DFT results

formula & space group & experimental value & theory & calculated bandgap energy [eV] \\
\hline
La2PtGe2 & P41212 & - & r2SCAN & 0.0 \\
orthorhombic N$_4$Ta$_3$ & Pnma, orthorhombic & - & r2SCAN & 0.0 \\
orthorhombic NaO$_4$RbRu & Pnna, orthorhombic & - & HSE06 & 2.3 \\
BiCdO2Br & I4mm & BiCdO2Br (alloy, I4/mmm): band gap = 2.76 eV (nanostructure, diffuse reflectance) & HSE06 & 2.6 \\